| crystal | symmetry | case | measured | theory | remark | result |
|---|---|---|---|---|---|---|
| rock-salt AlN | - | - | AlN (wurtzite, P63mc): thermal conductivity 260 W/(m K) | r2SCAN meta-GGA | - | directionally averaged lattice thermal conductivity κ$_L$ at 300 K 80.85 W/m-K; isotropic average of the lattice thermal conductivity tensor at 300 K in the absence of isotopic disorder 80.91 W/m-K |
| tetragonal ordered AlP$_{0.2}$Sb$_{0.8}$ | I$\bar{4}$, tetragonal | +1.2% isotropic strain within the (001) plane | - | PET-OMAD-S (machine-learned potential) | - | directionally averaged lattice thermal conductivity κ$_L$ at 300 K 22.18 W/m-K; κ$_{ph}$(300 K) perpendicular to the c axis 23.02 W/m-K; κ$_{ph}$ ∥ c at 300 K 20.48 W/m-K; isotropic average of the lattice thermal conductivity tensor at 300 K in the absence of isotopic disorder 22.47 W/m-K |
| cubic LiTiPtAl | F$\bar{4}$3m, cubic | - | - | r2SCAN meta-GGA | - | directionally averaged lattice thermal conductivity κ$_L$ at 300 K 19.12 W/m-K; isotropic average of the lattice thermal conductivity tensor at 300 K in the absence of isotopic disorder 19.71 W/m-K |
| tetragonal KMg$_4$Sb$_3$ | P4/mmm, tetragonal | - | - | PET-MAD-S 1.6+D3(BJ) (machine-learned potential) | doubtful | directionally averaged lattice thermal conductivity κ$_L$ at 300 K 2.445 W/m-K; κ$_{ph}$(300 K) perpendicular to the c axis 3.275 W/m-K; κ$_{ph}$ ∥ c at 300 K 0.787 W/m-K; isotropic average of the lattice thermal conductivity tensor at 300 K in the absence of isotopic disorder 2.536 W/m-K |
| half-Heusler HfPtGe | F$\bar{4}$3m, cubic | at 15 gigapascals | - | PET-OMat-S (machine-learned potential) | - | directionally averaged lattice thermal conductivity κ$_L$ at 300 K 20.55 W/m-K; isotropic average of the lattice thermal conductivity tensor at 300 K in the absence of isotopic disorder 20.98 W/m-K |
| zinc-blende BP | - | - | thermal conductivity 4.6 W/(cm K), or 460 W/(m K) (zincblende) | PET-OMat-S (machine-learned potential) | - | directionally averaged lattice thermal conductivity κ$_L$ at 300 K 418.6 W/m-K; isotropic average of the lattice thermal conductivity tensor at 300 K in the absence of isotopic disorder 468.1 W/m-K |
| zinc-blende CdSe | F$\bar{4}$3m, cubic | - | CdSe (P63mc): thermal conductivity 7.498 W/(m K) (295 K, photopyroelectric diffusivity and effusivity) | r2SCAN meta-GGA | - | directionally averaged lattice thermal conductivity κ$_L$ at 300 K 8.899 W/m-K; isotropic average of the lattice thermal conductivity tensor at 300 K in the absence of isotopic disorder 9.190 W/m-K |
| orthorhombic LaO$_2$ | Immm, orthorhombic | - | - | PET-OMat-S (machine-learned potential) | - | directionally averaged lattice thermal conductivity κ$_L$ at 300 K 7.108 W/m-K; isotropic average of the lattice thermal conductivity tensor at 300 K in the absence of isotopic disorder 7.113 W/m-K |
| hexagonal ordered Sn$_{0.25}$Si$_{0.75}$ | P$\bar{6}$m2, hexagonal | - | - | DFT (PBEsol) | doubtful | directionally averaged lattice thermal conductivity κ$_L$ at 300 K 31.76 W/m-K; κ$_{ph}$ ∥ c at 300 K 17.90 W/m-K; isotropic average of the lattice thermal conductivity tensor at 300 K in the absence of isotopic disorder 34.70 W/m-K |
| MgZnO2 | Pmmn | at 12 GPa | - | PET-OMat-S (machine-learned potential) | - | directionally averaged lattice thermal conductivity κ$_L$ at 300 K 15.61 W/m-K; isotropic average of the lattice thermal conductivity tensor at 300 K in the absence of isotopic disorder 15.93 W/m-K |
| monoclinic ordered Si$_{0.25}$Ge$_{0.75}$O$_2$ | P2/m, monoclinic | - | - | PET-MAD-S 1.6 (machine-learned potential) | - | directionally averaged lattice thermal conductivity κ$_L$ at 300 K 35.64 W/m-K; isotropic average of the lattice thermal conductivity tensor at 300 K in the absence of isotopic disorder 37.39 W/m-K |
| trigonal Mg$_2$ZnS$_3$ | P$\bar{3}$m1, trigonal | - | - | r2SCAN meta-GGA | - | directionally averaged lattice thermal conductivity κ$_L$ at 300 K 2.219 W/m-K; κ$_{ph}$(300 K) perpendicular to the c axis 2.374 W/m-K; κ$_{ph}$ ∥ c at 300 K 1.909 W/m-K; isotropic average of the lattice thermal conductivity tensor at 300 K in the absence of isotopic disorder 2.233 W/m-K |
| orthorhombic ordered Mg$_{0.8}$Zn$_{0.2}$O | Immm, orthorhombic | at 8 gigapascals | - | r2SCAN meta-GGA | - | directionally averaged lattice thermal conductivity κ$_L$ at 300 K 29.27 W/m-K; isotropic average of the lattice thermal conductivity tensor at 300 K in the absence of isotopic disorder 30.95 W/m-K |
| rhombohedral Sc$_3$In$_3$YN$_7$ | R3m, rhombohedral | - | - | DFT (PBEsol) | doubtful: two programs disagree under PBEsol | directionally averaged lattice thermal conductivity κ$_L$ at 300 K 8.293 W/m-K; κ$_{ph}$ ∥ c at 300 K 6.297 W/m-K; isotropic average of the lattice thermal conductivity tensor at 300 K in the absence of isotopic disorder 8.299 W/m-K |
| tetragonal Mg$_2$ZnN$_2$ | I4/mmm, tetragonal | -2% axial strain in the [100] direction | - | r2SCAN meta-GGA | - | directionally averaged lattice thermal conductivity κ$_L$ at 300 K 19.30 W/m-K; κ$_{ph}$(300 K) perpendicular to the c axis 18.41 W/m-K; κ$_{ph}$ ∥ c at 300 K 21.08 W/m-K; isotropic average of the lattice thermal conductivity tensor at 300 K in the absence of isotopic disorder 20.75 W/m-K |
| chalcopyrite ZnSnP$_2$ | - | - | thermal conductivity 4.2 W/(m K) (polycrystal, 300 K, flash thermal diffusivity) | PET-OMat-S+D3(BJ) (machine-learned potential) | - | directionally averaged lattice thermal conductivity κ$_L$ at 300 K 39.21 W/m-K; κ$_{ph}$(300 K) perpendicular to the c axis 39.16 W/m-K; κ$_{ph}$ ∥ c at 300 K 39.31 W/m-K; isotropic average of the lattice thermal conductivity tensor at 300 K in the absence of isotopic disorder 45.27 W/m-K |